Simulation summary

| formula | space group | case | functional | remark | ω_max(Γ) [cm-1] | observed |
|---|---|---|---|---|---|---|
| monoclinic Zr₂CoSb | P2₁/m, monoclinic | - | PBEsol | without LO-TO splitting | 231 | - |
| tetragonal Co₄PtFe₄ | I4/mmm, tetragonal | - | MACE-MPA-0 (machine-learned potential) | without LO-TO splitting | 239 | - |
| BaRu3Ni2 | P6/mmm | - | r2SCAN | without LO-TO splitting | 225 | - |
| trigonal SrGaSiH | P3m1, trigonal | (101̄0) biaxial strain, ε = -2.4% | r2SCAN | without LO-TO splitting | 1201 | - |
| Y4SeTe2 | R-3m | - | MACE-MPA-0 (machine-learned potential) | without LO-TO splitting | 181 | - |
| monoclinic BaSr₂MgTe₄ | P2/m, monoclinic | - | r2SCAN | without LO-TO splitting | 170 | - |
| hexagonal Ti₄AlC₂S | P6̄m2, hexagonal | - | PET-OMAD-S (machine-learned potential) | without LO-TO splitting | 640 | - |
| NbCoNiCu | Pmmm | - | PBEsol | without LO-TO splitting | 254 | - |
| Mn2FeCo | Imm2 | - | LDA | without LO-TO splitting | 323 | - |
| In2Ga5As5Sb2 | R3m | - | SevenNet-0 (machine-learned potential) | without LO-TO splitting | 216 | - |
| monoclinic Ca₂Nb₂O₇ | C2/m, monoclinic | - | MACE-MPA-0 (machine-learned potential) | without LO-TO splitting | 769 | - |
| Al5Sb4As | R-3m | - | PET-OMAD-S (machine-learned potential) | without LO-TO splitting | 267 | - |
| cubic Nb₆FePd | Pm3̄, cubic | - | PBEsol | without LO-TO splitting | 293 | - |
| monoclinic NbOBrI₂ | C2/m, monoclinic | - | MACE-MPA-0+D3(BJ) (machine-learned potential) | without LO-TO splitting | 337 | - |
| TaRu2P2 | P-3m1 | - | PBEsol | without LO-TO splitting | 437 | - |
| monoclinic C₃H₆N₂S | P2₁/c, monoclinic | pressure: 0.5 GPa | rVV10 | without LO-TO splitting | 3409 | - |
| tetragonal YLu₂Cu₃ | P4/mmm, tetragonal | - | SevenNet-l3i5 (machine-learned potential) | without LO-TO splitting | 125 | - |
| monoclinic K₂PbCl₄ | C2/m, monoclinic | - | PET-OMat-S (machine-learned potential) | without LO-TO splitting | 210 | - |
| C2H14F4O5SeZr | P-1 | - | SevenNet-0+D3(BJ) (machine-learned potential) | without LO-TO splitting | 3490 | - |
| Ge7Si | P-4m2 | +1% uniaxial strain along [100] | PET-OMAD-S (machine-learned potential) | without LO-TO splitting | 377 | - |
| cubic YbB₁₂ | Fm3̄m, cubic | lattice fixed to that of PuB₁₂ | PET-OMat-S (machine-learned potential) | without LO-TO splitting | 1047 | - |
| Mg3Co4Ga | P4/mmm | - | PBEsol | without LO-TO splitting | 323 | - |
| Cs5KSb2 | P-6m2 | - | SevenNet-0 (machine-learned potential) | without LO-TO splitting | 85 | - |
| trigonal Sr₂Ni₃ | P3̄m1, trigonal | - | r2SCAN | without LO-TO splitting | 262 | - |
| cubic NiO | Fm3̄m, cubic | (001) plane strained biaxially by +1.6%, remaining dimensions unchanged | r2SCAN | not the ground state; without LO-TO splitting | 283 | NiO (Fm-3m): highest zone-centre phonon 399 cm⁻¹ (at room temperature, by infrared reflectivity, on a single crystal) |
| CrV2NbN4 | C2/m | - | MACE-MPA-0 (machine-learned potential) | without LO-TO splitting | 531 | - |
| TaVN2 | P-3m1 | - | MACE-MPA-0 (machine-learned potential) | without LO-TO splitting | 468 | - |
| tetragonal V₃Pd₂Pt | P4/mmm, tetragonal | - | HSE06 | without LO-TO splitting | 294 | - |
| tetragonal NiPt₅Cu₄ | P4/mmm, tetragonal | - | PBEsol | without LO-TO splitting | 249 | - |
| tetragonal Cu₆Fe₂ZrS₈ | P4̄m2, tetragonal | - | MACE-MPA-0 (machine-learned potential) | not the ground state; without LO-TO splitting | 358 | - |
| LiZrCu4 | F-43m | - | PET-OMAD-S (machine-learned potential) | without LO-TO splitting | 357 | - |
| cubic MgLi₃ | Pm3̄m, cubic | - | LDA | without LO-TO splitting | 382 | - |